{"formula": "tetragonal CoCuAl2", "sg": "P4/mmm", "xc": "DFT-LDA", "atomic volume [A^3/atom]": 11.7}
{"formula": "cubic CaYCd2", "sg": "Fm-3m", "xc": "DFT (PBEsol)", "atomic volume [A^3/atom]": 25.6}
{"formula": "trigonal Sn4TiS4Se6", "sg": "P3m1", "case": "+1.5% (0001) biaxial strain", "xc": "SevenNet-l3i5+D3(BJ) (machine-learned potential)", "atomic volume [A^3/atom]": 23.9}
{"formula": "orthorhombic Si7C", "sg": "Pmm2", "xc": "PET-MAD-S 1.6 (machine-learned potential)", "atomic volume [A^3/atom]": 17.2}
{"formula": "orthorhombic In", "sg": "Cmcm", "xc": "vdW-DF-C09", "atomic volume [A^3/atom]": 26.6, "measured": "In (I4/mmm): volume = 26.14 Å³/atom (diffraction)"}
{"formula": "orthorhombic Ti3Ta2NbMo3Al3", "sg": "Cmm2", "xc": "PET-OMAD-S (machine-learned potential)", "atomic volume [A^3/atom]": 16.1}
{"formula": "alpha-MoO3", "sg": "Pnma", "xc": "HSE06 hybrid DFT", "atomic volume [A^3/atom]": 13.0, "measured": "volume = 12.69 Å³/atom (diffraction)"}
{"formula": "trigonal Cd3Hg2Zn3S8", "sg": "P3m1", "case": "P = 3 GPa", "xc": "r2SCAN+SOC", "atomic volume [A^3/atom]": 22.2}
{"formula": "trigonal Hg3SeTe2", "sg": "P3m1", "xc": "Stillinger-Weber (force field)", "atomic volume [A^3/atom]": 31.8}
{"formula": "triclinic CuHgInTe3", "sg": "P1", "xc": "MACE-MPA-0 (machine-learned potential)", "atomic volume [A^3/atom]": 33.2}
{"formula": "monoclinic CaZnAl", "sg": "C2/m", "xc": "PET-MAD-S 1.6 (machine-learned potential)", "atomic volume [A^3/atom]": 21.4}
{"formula": "cubic Hf3Sn", "sg": "Pm-3n", "xc": "optB88-vdW", "atomic volume [A^3/atom]": 21.6}
{"formula": "CsCl-type PdAl", "xc": "DFT-LDA", "atomic volume [A^3/atom]": 13.8}
{"formula": "tetragonal MgCd4O5", "sg": "I-4", "case": "uniaxially strained by -1.5% along [001]", "xc": "PBEsol0+SOC", "atomic volume [A^3/atom]": 14.8}
{"formula": "rhombohedral Sc2YAl2N5", "sg": "R3m", "case": "+1.5% (0001) biaxial strain", "xc": "PET-OMat-S+D3(BJ) (machine-learned potential)", "atomic volume [A^3/atom]": 10.9}
{"formula": "BaIrNiCu", "sg": "R3m", "case": "+0.8% biaxial strain in the (0001) plane", "xc": "mBEEF", "atomic volume [A^3/atom]": 21.1}
{"formula": "orthorhombic AuAlO2", "sg": "Pna21", "xc": "AM05", "remark": "doubtful: it relaxed to a cell whose proportions differ from the given one's by over 8%", "atomic volume [A^3/atom]": 13.4}
{"formula": "orthorhombic MgLaY", "sg": "Cmcm", "xc": "r2SCAN meta-GGA", "atomic volume [A^3/atom]": 31.3}
{"formula": "trigonal GaAl7Sb8", "sg": "P3m1", "xc": "DFT (PBEsol)", "atomic volume [A^3/atom]": 29.1}
{"formula": "tetragonal PbMg2H6", "sg": "P4/mmm", "xc": "PET-OMAD-S (machine-learned potential)", "atomic volume [A^3/atom]": 12.5}
{"formula": "orthorhombic Cl3F", "sg": "Cmc21", "case": "P = 2 GPa", "xc": "r2SCAN+D3(BJ)", "atomic volume [A^3/atom]": 20.8}
{"formula": "monoclinic Ca2IrPtZn", "sg": "Cm", "xc": "DFT (PBEsol)", "atomic volume [A^3/atom]": 20.1}
{"formula": "monoclinic SrSn2SbAs", "sg": "C2/m", "xc": "DFT (PBEsol)", "atomic volume [A^3/atom]": 29.4}
{"formula": "hexagonal LaGaSi", "sg": "P-6m2", "xc": "r2SCAN-L", "atomic volume [A^3/atom]": 22.3}